Computed values

Formula; Symmetry; System; Functional; Remark; Result; experimental value
rhombohedral ordered Sc₀.₅In₀.₅N; R3̄m, No. 166; -1.2% equibiaxial strain in (0001); LDA; without LO-TO splitting; highest zone-center phonon 608 cm⁻¹; -
cubic MoFe₂Al intermetallic; Fm3̄m, No. 225; -; EAM (force field); -; lowest optical phonon at the zone centre (negative if imaginary) 207.1 cm⁻¹; -
tetragonal ordered In₀.₇₅Ga₀.₂₅Se; I4̄2m, No. 121; uniaxially strained by +0.75% along [001]; PBEsol; -; "energy relative to the unstrained cell 0.294 meV/atom; uniaxial stress, positive in tension 0.520 GPa"; -
trigonal zirconium tin selenide (ZrSnSe₄); P3̄m1, No. 164; +2% equibiaxial strain in (0001); GW (G0W0@PBE); -; calculated band gap 0.90 eV; -
ω-Ta; P6/mmm, No. 191; -; PET-MAD-S 1.6 (machine-learned potential); -; volume 18.2 Å³ per atom; Ta (P-421m): volume 18.41 Å³/atom (diffraction)
cubic tin lead sulfide (SnPb₃S₄); Pm3̄m, No. 221; -; MACE-MPA-0 (machine-learned potential); -; volume 26.7 Å³ per atom; -
SiGe3O8; Immm; -1% biaxial strain in the (001) plane; GLLB-SC; -; calculated smallest direct gap 4.175 eV; -
cubic Ga₄N₃P; P4̄3m, No. 215; -; r2SCAN; doubtful: the gap is so narrow that the bands may be crossed or inverted; calculated smallest direct gap 0.127 eV; -